Computed values

Q: What does DFT-r2SCAN give for cubic Nb3Ir (Pm-3n, no. 223)?
A: The mean atomic volume is 17.1 Å3/atom.
Experimentally, it has a volume of 16.92 Å³/atom (diffraction).

Task: estimate the DFT (LDA) result for hardystonite (Ca2ZnSi2O7) (remark: of the electrons alone, at long wavelengths).
Answer: refr. index 1.77 and optical birefringence 0.00886
When it is measured, the refractive index is 1.6735 (at 589 nm, middle principal value).

Task: estimate the LAK result for CaC2-type LuC2.
Answer: mean atomic volume 13.1 Å3/atom

Q: What does HSE06+D3 give for InSb2S4Cl (C2/m)?
A: The lattice constant a is 19.506 Å, the lattice constant b is 3.810 Å, the c lattice constant is 11.265 Å and the crystallographic angle β is 117.79 deg.
When it is measured, a = 19.877, b = 3.852, c = 11.484 Å (293 K, X-ray diffraction, on the paper's own axes).

Q: What does vdW-DF2 give for diamond cubic Sn?
A: The C33 is 41.2 GPa, the C44 is 19.3 GPa and the C66 is 19.3 GPa.
Measurements on it find a C44 of 36.2 GPa (gray tin).

Task: estimate the revPBE+D3 result for orthorhombic BaV2O5(SeO3) (Pnma, no. 62).
Answer: lattice constant a 14.000 Å, lattice constant b 5.417 Å and c lattice constant 9.072 Å
In experiments on it, a = 13.929, b = 5.379, c = 8.985 Å (296 K, diffraction, on the paper's own axes).

Task: estimate the DFT-PBEsol result for orthorhombic RbCuZrS3 (Cmcm, no. 63).
Answer: E_f -1.33 eV/atom

Q: What does r2SCANh give for orthorhombic Tl2Cu2SnS4 (Ibam, no. 72)?
A: The calculated minimum direct energy gap is 1.53 eV.

Task: estimate the r2SCANh result for orpiment (As2S3) (P21/c) (on the r2SCAN+rVV10 structure).
Answer: calculated minimum direct energy gap 2.94 eV
Experimentally, As2S3 (phase not stated) has a smallest direct gap of 2.8 eV (single crystal, absorption).

Task: estimate the LAK result for SeCl4 (C2/c).
Answer: lattice constant a 16.445 Å, lattice constant b 9.901 Å, c lattice constant 14.939 Å and crystallographic angle β 117.02 deg

Q: What does DFT-PBE give for C14 ScMn2 (P6_3/mmc, no. 194)?
A: The spin moment of manganese is 1.64 μB.

Task: estimate the PBE+D3 result for huntite-type GdFe3(BO3)4 (remark: D3 may have made this false).
Answer: E_f -2.11 eV/atom

Q: What does DFT-PBE give for Heusler Ni2MnSn (Fm-3m, no. 225)?
A: The lattice constant a is 6.058 Å.
In the lab, Ni2MnSn (Fm-3m) shows a = 6.06 Å (diffraction).

Q: What does r2SCAN with independent particles and r2SCAN's gap, at long wavelengths give for monoclinic MgGa2S4 (C2/c, no. 15) (with r2SCAN cell and atomic positions)?
A: The refr. index is 2.36 and the optical birefringence is 0.0610.

Task: estimate the r2SCAN+D3 result for orthorhombic KGaSnSe4 (I222, no. 23).
Answer: mean atomic volume 30.4 Å3/atom

Q: What does DFT-PBE give for hexagonal Mn3Sn (P6_3/mmc, no. 194)?
A: The G_iso is 54.2 GPa, the E_iso is 140 GPa, the isotropic Poisson's ratio is 0.288, the C11 is 210 GPa, the C12 is 77.1 GPa and the C13 is 49.1 GPa.
In experiments on Mn3Sn (P63/mmc), the C13 is 18.1 GPa (hexagonal kagome, antiferromagnetic, single crystal, 300 K, resonant ultrasound spectroscopy).

Q: What does MS2 give for C15 ZrMo2 (Fd-3m, no. 227)?
A: The net magnetic moment μ is 0.00 μB/atom.

Q: What does r2SCAN+rVV10 give for TmNi2B2C (I4/mmm)?
A: The longitudinal sound velocity is 6.13 km/s, the shear wave velocity is 3.16 km/s and the Debye characteristic temperature is 475 K.
As measured, TmNi2B2C (phase not stated) has a Debye temperature of 320 K (1.5 to 400 K, calorimetric, specific heat).

Q: What does PBE0 give for B20 RuGe?
A: The E_f is -0.50 eV/atom.

Q: What does RPBE give for cubic Tl3VS4 (I-43m, no. 217)?
A: The E_f is -0.63 eV/atom.

Task: estimate the vdW-DF2 result for thorianite (ThO2).
Answer: C33 324 GPa, C44 63.0 GPa and C66 63.0 GPa
Measurements on ThO2 (Fm-3m) find a C44 of 79.7 GPa (fluorite, single crystal).

Task: estimate the PBE+D3 result for cubic KTaO3 (Pm-3m, no. 221).
Answer: calculated E_g 2.19 eV
When it is measured, the band gap is 3.5 eV (perovskite).

Task: estimate the r2SCAN+D3 result for orthorhombic CrAs (Pnma, no. 62) (remark: in its own antiferromagnetic order).
Answer: net magnetic moment μ 0.00 μB/atom
In experiments on CrAs (zincblende, F-43m), the saturation moment per atom is 1.5 μB (film, 300 K, epitaxial on GaAs(001), field in plane, SQUID magnetometry).

Task: estimate the DFT-PBE result for FePS3 (C2/m) (remark: in its own antiferromagnetic order).
Answer: net magnetic moment μ 0.00 μB/atom